Simulation summary

At the PET-OMat-S (machine-learned potential) level, tetragonal Mo (space group I4/mmm, no. 139) shows a max. Γ phonon freq. (computed cell) of 287.7 1/cm. According to PBEsol0, h-ScN (space group P63/mmc, no. 194) has a computed minimum vertical band gap of 2.993 eV. In the lab, ScN (rock-salt, Fm-3m) shows a smallest direct gap of 2.1 eV. At the DFT-PBE level, trigonal Ga1 In1 N2 (space group P3m1, no. 156) shows an a of 3.398 Å, a c-axis length of 16.69 Å, a D_calc of 6.345 g/cc and a mean nearest-neighbor separation of 2.028 Å. According to BLYP, Zr10Sn7 (space group P-31m) has an average DOS within approximately ±0.4 eV of the Fermi level of 0.673 states/eV per atom. At the optB86b-vdW level, hexagonal Ga1 Mn1 Pt1 (space group P63/mmc, no. 194) shows an average DOS within approximately ±0.2 eV of the Fermi level of 0.596 states/eV per atom, a DOS spin polarization near EF of -31.51 % and a largest single-site spin moment (m_max) of 3.298 μB. According to DFT-PBEsol, rhombohedral Mg1 O3 Si1 (space group R3c, no. 161) has an E_f of -2.70 eV per atom. Experiment gives Mg1 O3 Si1 (enstatite, Pbca) a formation enthalpy of -1547.8 kJ/mol (298 K). According to rev-vdW-DF2, hexagonal Pb1 Se2 Zn1 (space group P-6m2, no. 187) has a mean nearest-neighbor separation of 2.587 Å, an a of 4.039 Å and an average distance from the Se site to its 3 nearest neighbors of 2.590 Å. According to DFT-PBE, cubic Bi2 Mg3 (space group Pn-3m, no. 224) (remark: doubtful: it includes the strain energy of another functional's geometry) has an E_f of -0.06 eV per atom. Experiment gives Bi2 Mg3 (P-3m1) a formation enthalpy of -36.5 kcal/mol. According to DFT-PBEsol, monoclinic As1 O7 V1 Zn2 (space group C2/m, no. 12) (C2/m configuration, 100% heteroatomic pairs) has an E_f of -1.73 eV per atom. At the DFT (r2SCAN) level, cubic Au (space group Fm-3m, no. 225) shows an average DOS within approximately ±0.2 eV of the Fermi level of 0.280 states/eV per atom and an average Fermi velocity of 13.88 10⁵ m/s. According to DFT-PBEsol, cubic Mn1 O4 S1 (space group F-43m, no. 216) (P = 1.5 GPa) has an average volume per atom of 20.8 Å³/atom. When Mn1 O4 S1 (Cmcm) at ambient pressure is measured, the volume is 12.09 Å³/atom (diffraction). According to SevenNet-l3i5 (machine-learned potential), argutite (GeO2) has an E_f of -1.61 eV per atom. As measured, it has a formation enthalpy of -580.1 kJ/mol (298.15 K). At the DFT-PBEsol level, ZrMoMn2Ru4 (space group R-3m) (-1.5% biaxial strain in the (0001) plane) shows an average DOS within approximately ±0.2 eV of the Fermi level of 0.735 states/eV per atom, a DOS spin polarization near EF of 55.80 %, a largest single-site spin moment (m_max) of 3.211 μB, a strain energy per atom of 9.398 meV/atom and an average in-plane normal stress (+ tensile, − compressive) of -6.637 GPa. According to hybrid DFT (HSE06), orthorhombic Al1 As2 Ga1 (space group C222, no. 21) ((010) in-plane biaxial strain of +3%) has a computed electronic band gap of 1.29 eV. According to SCAN, rhombohedral B2 Ca1 O6 Pt1 (space group R-3, no. 148) ((10-10) in-plane biaxial strain of +0.5%) has an average volume per atom of 10.7 Å³/atom. According to DFT-PBEsol, B1 ZrN (uniaxial strain ε = +3% along [111]) has an average volume per atom of 11.9 Å³/atom. Measurements on unstrained ZrN (Fm-3m) find a volume of 11.99 Å³/atom (diffraction).